DFT results

[r2SCAN] chalcopyrite copper aluminum sulfide, +1% strain applied along the [001] axis: atomic volume = 18.4 Å3/atom; vs experiment: unstrained CuAlS2 (I-42d): volume = 18.57 Å³/atom (diffraction)
[r2SCAN] PtCu₂ in P-62m: atomic volume = 13.3 Å3/atom
[r2SCAN] Ag₃PdNi in P2/m, at 4 gigapascals (remark: doubtful): atomic volume = 15.0 Å3/atom
[MS2] ScSH in P-6m2: atomic volume = 12.4 Å3/atom
[HSE06] WSe₃ (tungsten triselenide) in Imma: atomic volume = 22.8 Å3/atom
[LDA] LaAgMgGa₄ in P4/mmm: atomic volume = 20.0 Å3/atom
[r2SCAN+rVV10] TaAl₃ (tantalum trialuminide) in P4/mmm: atomic volume = 16.3 Å3/atom; vs experiment: TaAl3 (I4/mmm): volume = 15.75 Å³/atom (293 K, diffraction)
[rev-vdW-DF2] InGaSb in P6₃/mmc: atomic volume = 25.7 Å3/atom
[HSE06] CaCo₂SiSb in Fmm2: atomic volume = 16.8 Å3/atom
[r2SCAN+D3(BJ)-ATM] VTa4HfC6 in P-3m1: atomic volume = 10.9 Å3/atom
[r2SCAN] BaAuSn in P63/mmc: atomic volume = 32.2 Å3/atom
[PBEsol] wurtzite BP in P63mc, +1.5% biaxial strain in the (10-10) plane: atomic volume = 11.9 Å3/atom; vs experiment: unstrained BP (F-43m): volume = 11.77 Å³/atom (diffraction)
[WC] Na₂InAlSe₄ in I-4 (remark: doubtful: it relaxed to a cell whose proportions differ from the given one's by over 8%): atomic volume = 28.0 Å3/atom
[PET-OMAD-S (machine-learned potential)] AlP in P42/mnm, -3% uniaxial strain along [001]: atomic volume = 21.2 Å3/atom
[SCAN] TiP-type zirconium monoarsenide: atomic volume = 20.3 Å3/atom; vs experiment: volume = 20.16 Å³/atom (diffraction)
[GFN1-xTB (tight binding)] In₂Ga₄PAs₅ in Pmm2: atomic volume = 24.2 Å3/atom
[MS-PBEl] chalcopyrite copper gallium disulfide, biaxial ε∥ = +1.5%, (001) plane: atomic volume = 19.2 Å3/atom; vs experiment: unstrained CuGaS2 (I-42d): volume = 18.72 Å³/atom (diffraction)
[r2SCAN] K₂PbSnSb₂ in P3m1: atomic volume = 37.5 Å3/atom
[SevenNet-0 (machine-learned potential)] PdCu₄In in F-43m: atomic volume = 13.9 Å3/atom
[PBEsol] wurtzite magnesium selenide in P6₃mc: atomic volume = 26.2 Å3/atom
[r2SCAN+D3(BJ)] Sn₂GeS₂Se₄ in P3m1: atomic volume = 24.0 Å3/atom
[MS-B86bl] Mg4RhAg in P4/mmm, at 4.5 GPa: atomic volume = 17.2 Å3/atom
[PBEsol] YIn₄N₅ in I-4m2: atomic volume = 15.9 Å3/atom
[SCAN] MoRhCu₂ in P4/mmm: atomic volume = 13.1 Å3/atom
[BEEF-vdW] BaOsO₃ in Pm-3m, at 16 gigapascals: atomic volume = 12.5 Å3/atom
[r2SCAN] KMgCuS2 in P2/c, at 3 GPa: atomic volume = 21.2 Å3/atom
[PBEsol] TaRh₂ in Cmmm, biaxial ε∥ = -1.6%, (001) plane: atomic volume = 14.4 Å3/atom
[r2SCAN+SOC] Mo₃WO₁₂ in Cm, biaxial ε∥ = +2.4%, (001) plane: atomic volume = 14.2 Å3/atom
[vdW-DF2] CaGeF6 in R-3: atomic volume = 14.6 Å3/atom
[HISS] CuPt-ordered In₂PAs in R3m: atomic volume = 26.5 Å3/atom
[PET-OMat-S (machine-learned potential)] La₆AsPSe₄ in C2/m: atomic volume = 28.5 Å3/atom
[PBEsol] K₂NaP in F-43m: atomic volume = 26.5 Å3/atom